DFT results

Calculations on tetragonal Ga2Te3 (gallium telluride) in I4_1md with hybrid DFT (HSE06) yield a computed maximum gap around the Fermi energy of 1.743 eV and a computed energy of the lowest unoccupied state relative to the highest occupied state of 1.743 eV. When Ga2Te3 (F-43m) is measured, the band gap is 1.08 eV (optical absorption edge).
With hybrid DFT (HSE06), we obtain for a neutral bromine vacancy (V_{Br}) (site 2 of 2) in rhombohedral Na2AgSbBr6 in R3 (30-atom simulation cell) a computed maximum gap around the Fermi energy of 1.440 eV, a computed energy of the lowest unoccupied state relative to the highest occupied state of 1.440 eV, a net spin magnetic moment per cell of 1 Bohr magnetons and a maximum atom-resolved spin moment of 0.427 Bohr magnetons.
With hybrid DFT (HSE06), we obtain for a sheet of ZnIn2Se4 (remark: doubtful) a computed maximum gap around the Fermi energy of 0.346 eV.
With HSEsol, we obtain for neutral antisite platinum on the selenium sublattice (Pt_{Se}) in trigonal HfPtS2Se2 in P-3m1 (24-atom simulation cell) a computed maximum gap around the Fermi energy of 0.796 eV and a computed energy of the lowest unoccupied state relative to the highest occupied state of 0.796 eV.
Calculations on copper incorporated on the mercury sublattice (Cu_{Hg}) (next to 3 Se and 1 Te) in rhombohedral HgZnSeTe in R3m (substitution level 1/8) with hybrid DFT (HSE06) yield a computed maximum gap around the Fermi energy of 0.666 eV and a computed energy of the lowest unoccupied state relative to the highest occupied state of 0.000 eV.
Calculations on cerium incorporated on the lanthanum sublattice (Ce_{La}) (site 2 of 2) in rhombohedral SrLa2SnO6 (strontium lanthanum tin oxide) in R3 (substitution level 1/8) with RS-DDH (remark: doubtful) yield a computed maximum gap around the Fermi energy of 3.378 eV.
Calculations on a neutral gallium vacancy (V_{Ga}) (site 1 of 3) in trigonal Ga3Al3P4As2 in P3m1 (48-atom simulation cell) with DD-RSH-CAM (remark: doubtful: the moment doesn't fit the electron count, so bands are partly filled on this k-mesh) yield a computed maximum gap around the Fermi energy of 1.016 eV, a computed energy of the lowest unoccupied state relative to the highest occupied state of 0.000 eV, a net spin magnetic moment per cell of 1.5 Bohr magnetons and a maximum atom-resolved spin moment of 0.314 Bohr magnetons.
With DFT (PBEsol), we obtain for Hf substituting for V in ZrVO4F in C2/m (1 in 4) (remark: doubtful) a computed maximum gap around the Fermi energy of 2.354 eV.
With RS-DDH, we obtain for antimony incorporated on the sulfur sublattice (Sb_{S}) (next to 1 Hg and 3 Zn) in trigonal Cd2HgZn3S6 (cadmium mercury zinc sulfide) in P3m1 (substitution level 1/18) (remark: doubtful: the k-mesh, or the interpolation on it, may be too coarse) a computed maximum gap around the Fermi energy of 1.232 eV.
With DD-RSH-CAM, we obtain for monoclinic Cd3HgSe4 (cadmium mercury selenide) in Pm a computed maximum gap around the Fermi energy of 1.420 eV and a computed energy of the lowest unoccupied state relative to the highest occupied state of 1.420 eV.
Calculations on Gd substituting for Sc (site 1 of 2) in cubic Sc2O3 in Ia-3 (1 in 16) with HSE12s yield a computed maximum gap around the Fermi energy of 6.030 eV, a computed energy of the lowest unoccupied state relative to the highest occupied state of 6.030 eV, a net spin magnetic moment per cell of 7 Bohr magnetons and a maximum atom-resolved spin moment of 6.939 Bohr magnetons. Measurements on undoped Sc2O3 (Ia-3) find a band gap of 6.0 eV (approximate).
With hybrid DFT (HSE06), we obtain for Cd2Zn3S5 in Cm a computed maximum gap around the Fermi energy of 2.673 eV and a computed energy of the lowest unoccupied state relative to the highest occupied state of 2.673 eV.
Calculations on V substituting for Al in AgAlO2 in P63/mmc (1 in 8) with hybrid DFT (HSE06) (remark: doubtful) yield a computed maximum gap around the Fermi energy of 2.200 eV. Experimentally, undoped AgAlO2 (β, cristobalite type) has a band gap of 2.95 eV.
Calculations on rhombohedral InGaMgO4 (indium gallium magnesium oxide) in R3m with PBE0@PBE yield a computed maximum gap around the Fermi energy of 4.375 eV and a computed energy of the lowest unoccupied state relative to the highest occupied state of 4.375 eV.
Calculations on sulfur incorporated on the tellurium sublattice (S_{Te}) in monoclinic SbTeI in C2/m (substitution level 1/12) with HSE06+D3(BJ) yield a computed maximum gap around the Fermi energy of 1.229 eV and a computed energy of the lowest unoccupied state relative to the highest occupied state of 1.229 eV. Experiment gives undoped SbTeI (phase not stated) an optical gap of 1.25 eV (along c, E parallel to c).
With PBE0, we obtain for Mo substituting for Mg in zinc-blende MgSe in F-43m (1 in 27) (remark: doubtful: a hybrid seldom loses a moment, so this one has probably kept a false state from its start) a computed maximum gap around the Fermi energy of 2.217 eV, a computed energy of the lowest unoccupied state relative to the highest occupied state of 2.217 eV, a net spin magnetic moment per cell of 0.000 Bohr magnetons and a maximum atom-resolved spin moment of 0.000 Bohr magnetons. As measured, undoped MgSe (zinc blende, F-43m) has a band gap of 4.05 eV (300 K).